First-principles data

According to PBEsol, AgIn (P4/mmm, tetragonal) (biaxial ε_∥ = +0.5%, (100) plane) has a c-axis length of 4.206 Å, a ρ of 9.329 g/cc, a ⟨d_NN⟩ of 3.022 Å, a minimum first-shell distance around Ag of 3.022 Å, a distance from Ag to its farthest first-shell neighbor of 3.092 Å and an out-of-plane strain ε_⊥ for the (100) orientation of -0.923 %.
At the PBEsol level, FeCo3Ni3Ge (P4mm) (-2.4% uniaxial strain along [100]) shows a c-axis length of 7.025 Å, a ρ of 9.348 g/cc, a ⟨d_NN⟩ of 2.435 Å, a minimum first-shell distance around Ge of 2.468 Å, a distance from Ge to its farthest first-shell neighbor of 2.528 Å and an average transverse strain of 0.981 %.
According to PBEsol, CsRbSnF₆ (P3m1, trigonal) (biaxial ε_∥ = +1%, (101̄0) plane) has a c-axis length of 4.958 Å, a ρ of 4.558 g/cc, a ⟨d_NN⟩ of 2.218 Å, a minimum first-shell distance around Sn of 1.990 Å, a distance from Sn to its farthest first-shell neighbor of 1.995 Å and an out-of-plane strain ε_⊥ for the (101̄0) orientation of -0.796 %.
At the PBE level, Al₂PSb (P4̄m2, tetragonal) (-2.4% strain applied along the [100] axis) shows a c-axis length of 5.935 Å, a ρ of 3.457 g/cc, a ⟨d_NN⟩ of 2.478 Å, a minimum first-shell distance around Al of 2.424 Å, a distance from Al to its farthest first-shell neighbor of 2.633 Å and an average transverse strain of 0.580 %.
According to PBEsol, TaWMo₃P₅ (P3m1, trigonal) (biaxial ε_∥ = -1.6%, (101̄0) plane) has a c-axis length of 15.80 Å, a ρ of 9.464 g/cc, a ⟨d_NN⟩ of 2.428 Å, a minimum first-shell distance around W of 2.425 Å, a distance from W to its farthest first-shell neighbor of 2.442 Å and an out-of-plane strain ε_⊥ for the (101̄0) orientation of 1.436 %.
According to PBEsol, MnFeO₃ (R3c, rhombohedral) (at a pressure of 12 GPa) (remark: doubtful) has a c-axis length of 13.37 Å.
At the PBEsol level, MnFeCo₆ (P4/mmm, tetragonal) (biaxial ε_∥ = -1.2%, (100) plane) shows a c-axis length of 6.842 Å, a ρ of 9.513 g/cc, a ⟨d_NN⟩ of 2.407 Å, a minimum first-shell distance around Fe of 2.434 Å, a distance from Fe to its farthest first-shell neighbor of 2.454 Å and an out-of-plane strain ε_⊥ for the (100) orientation of 0.027 %.
At the r²SCAN level, RhHgPb4 (I422) (+1.5% uniaxial strain along [100]) shows a c-axis length of 5.715 Å, a ρ of 12.26 g/cc, a ⟨d_NN⟩ of 3.009 Å, a minimum first-shell distance around Rh of 2.858 Å, a distance from Rh to its farthest first-shell neighbor of 3.130 Å and an average transverse strain of -0.543 %.
In the lab, unstrained SiC (6H, P63mc) shows a density of 3.217 g/cm³ (X-ray). At the PBE level, SiC (P6₃/mmc, hexagonal) (-2% strain applied along the [112̄0] axis) shows a c-axis length of 4.760 Å, a ρ of 3.981 g/cc, a ⟨d_NN⟩ of 2.022 Å, a minimum first-shell distance around C of 2.022 Å, a distance from C to its farthest first-shell neighbor of 2.047 Å and an average transverse strain of 0.246 %.
According to PBEsol, Zr₂CN (P4/mmm, tetragonal) (biaxial ε_∥ = +3%, (100) plane) has a c-axis length of 4.751 Å, a ρ of 6.759 g/cc, a ⟨d_NN⟩ of 2.323 Å, a minimum first-shell distance around C of 2.323 Å, a distance from C to its farthest first-shell neighbor of 2.375 Å and an out-of-plane strain ε_⊥ for the (100) orientation of -1.536 %.
As measured, unstrained LaPd2Sb2 (CaBe2Ge2 type, P4/nmm) has a = 4.568, c = 10.266 Å (polycrystal, x-ray diffraction). According to r²SCAN, LaPd₂Sb₂ (P4/nmm, tetragonal) (biaxial ε_∥ = +1%, (100) plane) has a c-axis length of 10.52 Å, a ρ of 8.553 g/cc, a ⟨d_NN⟩ of 2.801 Å, a minimum first-shell distance around Sb of 2.616 Å, a distance from Sb to its farthest first-shell neighbor of 2.706 Å and an out-of-plane strain ε_⊥ for the (100) orientation of -1.365 %.
According to PBE+D3(BJ), BiSb₃Se₂Te₄ (R3m, rhombohedral) (biaxial ε_∥ = -3%, (0001) plane) has a c-axis length of 60.76 Å, a ρ of 7.037 g/cc, a ⟨d_NN⟩ of 2.976 Å, a minimum first-shell distance around Bi of 3.016 Å, a distance from Bi to its farthest first-shell neighbor of 3.049 Å and an out-of-plane strain ε_⊥ for the (0001) orientation of 3.285 %.
At the PBE level, SbGaN₂ (P3m1, trigonal) (remark: doubtful) shows a c-axis length of 7.370 Å.
In experiments on unstrained HfFeGe (P-62m), a = 6.56, c = 3.725 Å (single crystal, single-crystal X-ray diffraction). At the PBEsol level, HfFeGe (P6̄2m, hexagonal) (biaxial ε_∥ = -1%, (101̄0) plane) shows a c-axis length of 3.648 Å, a ρ of 11.69 g/cc, a ⟨d_NN⟩ of 2.499 Å, a minimum first-shell distance around Fe of 2.381 Å, a distance from Fe to its farthest first-shell neighbor of 2.972 Å and an out-of-plane strain ε_⊥ for the (101̄0) orientation of 0.927 %.
At the LDA level, CaMoS₂Cl (I4̄m2, tetragonal) (-3% strain applied along the [100] axis) shows a c-axis length of 15.68 Å, a ρ of 3.480 g/cc, a ⟨d_NN⟩ of 2.426 Å, a minimum first-shell distance around S of 2.253 Å, a distance from S to its farthest first-shell neighbor of 2.264 Å and an average transverse strain of 0.910 %.
At the PBE level, NbNiAl₂ (I4̄m2, tetragonal) (+1% strain applied along the [100] axis) shows a c-axis length of 8.189 Å, a ρ of 5.748 g/cc, a ⟨d_NN⟩ of 2.693 Å, a minimum first-shell distance around Ni of 2.693 Å, a distance from Ni to its farthest first-shell neighbor of 2.822 Å and an average transverse strain of -0.443 %.
According to PBEsol, AlGa₂SbAs₂ (P3m1, trigonal) (biaxial ε_∥ = +3%, (101̄0) plane) has a c-axis length of 10.41 Å, a ρ of 4.709 g/cc, a ⟨d_NN⟩ of 2.515 Å, a minimum first-shell distance around As of 2.492 Å, a distance from As to its farthest first-shell neighbor of 2.538 Å and an out-of-plane strain ε_⊥ for the (101̄0) orientation of -1.824 %.
At the PBEsol level, Sr₂MnFeO₆ (P4/mmm, tetragonal) (biaxial ε_∥ = +0.8%, (100) plane) shows a c-axis length of 3.813 Å, a ρ of 5.728 g/cc, a ⟨d_NN⟩ of 2.059 Å, a minimum first-shell distance around Mn of 1.907 Å, a distance from Mn to its farthest first-shell neighbor of 1.909 Å and an out-of-plane strain ε_⊥ for the (100) orientation of -0.488 %.
In experiments on unstrained KNbO3 (orthorhombic, Amm2), the density is 4.621 g/cm³ (single crystal). In experiments on unstrained KNbO3 (tetragonal, P4mm), a = 3.997, c = 4.064 Å (phase above 224 C). At the PBEsol level, tetragonal perovskite KNbO₃ (+1.6% strain applied along the [100] axis) shows a c-axis length of 4.037 Å, a ρ of 4.633 g/cc, a ⟨d_NN⟩ of 2.105 Å, a minimum first-shell distance around K of 2.780 Å, a distance from K to its farthest first-shell neighbor of 2.921 Å and an average transverse strain of -0.402 %.
In the lab, MnAu2 (I4/mmm) shows a = 3.37, c = 8.78 Å (MoSi2 type). At the PBE level, MnAu₂ (I4/mmm, tetragonal) (remark: doubtful) shows a c-axis length of 8.760 Å.
At the PBEsol level, HgZnS₂ (P3m1, trigonal) (biaxial ε_∥ = +1%, (101̄0) plane) shows a c-axis length of 6.644 Å, a ρ of 6.117 g/cc, a ⟨d_NN⟩ of 2.384 Å, a minimum first-shell distance around Hg of 2.517 Å, a distance from Hg to its farthest first-shell neighbor of 2.529 Å and an out-of-plane strain ε_⊥ for the (101̄0) orientation of -1.074 %.
According to PBEsol, Mn₂Pt₃Ni₃ (P4mm, tetragonal) (+3% strain applied along the [100] axis) has a c-axis length of 7.150 Å, a ρ of 14.07 g/cc, a ⟨d_NN⟩ of 2.510 Å, a minimum first-shell distance around Mn of 2.451 Å, a distance from Mn to its farthest first-shell neighbor of 2.784 Å and an average transverse strain of -1.080 %.
According to PBE, PtNi₃AuZn₃ (P4̄m2, tetragonal) (biaxial ε_∥ = +0.8%, (100) plane) has a c-axis length of 7.611 Å, a ρ of 11.78 g/cc, a ⟨d_NN⟩ of 2.650 Å, a minimum first-shell distance around Pt of 2.661 Å, a distance from Pt to its farthest first-shell neighbor of 2.711 Å and an out-of-plane strain ε_⊥ for the (100) orientation of -1.071 %.
At the PBEsol level, Co₃NiSi₄ (R3, rhombohedral) (-4.5% strain applied along the [11̄00] axis) shows a c-axis length of 7.752 Å, a ρ of 6.899 g/cc, a ⟨d_NN⟩ of 2.273 Å, a minimum first-shell distance around Si of 2.231 Å, a distance from Si to its farthest first-shell neighbor of 2.801 Å and an average transverse strain of 1.381 %.
In the lab, CaCl2 (Pnnm) shows a = 6.261, b = 6.429, c = 4.167 Å (298 K, X-ray powder diffraction, on the paper's own axes). According to PBEsol, orthorhombic CaCl₂ (Pnnm, orthorhombic) has a c-axis length of 4.130 Å and a ⟨d_NN⟩ of 2.717 Å.
According to PBE, CaSnSe₂ (R3̄m, rhombohedral) (biaxial ε_∥ = +2.25%, (112̄0) plane) has a c-axis length of 21.58 Å, a ρ of 4.620 g/cc, a ⟨d_NN⟩ of 3.019 Å, a minimum first-shell distance around Ca of 3.002 Å, a distance from Ca to its farthest first-shell neighbor of 3.066 Å and an out-of-plane strain ε_⊥ for the (112̄0) orientation of -1.599 %.
According to rev-vdW-DF2, SnZnS₂ (R3m, rhombohedral) (biaxial ε_∥ = +1.2%, (0001) plane) (remark: doubtful) has a c-axis length of 23.12 Å and an out-of-plane strain ε_⊥ for the (0001) orientation of -0.555 %.
At the PBE level, Mg₂SnSiN₄ (I4̄, tetragonal) (biaxial ε_∥ = +1.5%, (100) plane) shows a c-axis length of 9.023 Å, a ρ of 4.125 g/cc, a ⟨d_NN⟩ of 1.904 Å, a minimum first-shell distance around Si of 1.781 Å, a distance from Si to its farthest first-shell neighbor of 1.782 Å and an out-of-plane strain ε_⊥ for the (100) orientation of -1.546 %.
According to PBE, LiCu₂ (I4/mmm, tetragonal) (remark: doubtful) has a c-axis length of 8.226 Å.
At the PBE+D3(BJ) level, Al2SeS (R3m) (remark: doubtful) shows a c-axis length of 23.99 Å.
According to PBE, Cu₂InGaO₄ (P3̄m1, trigonal) (biaxial ε_∥ = -2%, (101̄0) plane) has a c-axis length of 11.44 Å, a ρ of 6.179 g/cc, a ⟨d_NN⟩ of 1.899 Å, a minimum first-shell distance around O of 1.833 Å, a distance from O to its farthest first-shell neighbor of 2.117 Å and an out-of-plane strain ε_⊥ for the (101̄0) orientation of 2.187 %.
Experimentally, unstrained BaAgAs (P63/mmc) has a = 4.607, c = 8.915 Å (powder XRD). According to r²SCAN, BaAgAs (P6₃/mmc, hexagonal) (biaxial ε_∥ = -3%, (101̄0) plane) has a c-axis length of 8.732 Å, a ρ of 6.657 g/cc, a ⟨d_NN⟩ of 2.891 Å, a minimum first-shell distance around Ba of 3.408 Å, a distance from Ba to its farthest first-shell neighbor of 3.493 Å and an out-of-plane strain ε_⊥ for the (101̄0) orientation of 1.734 %.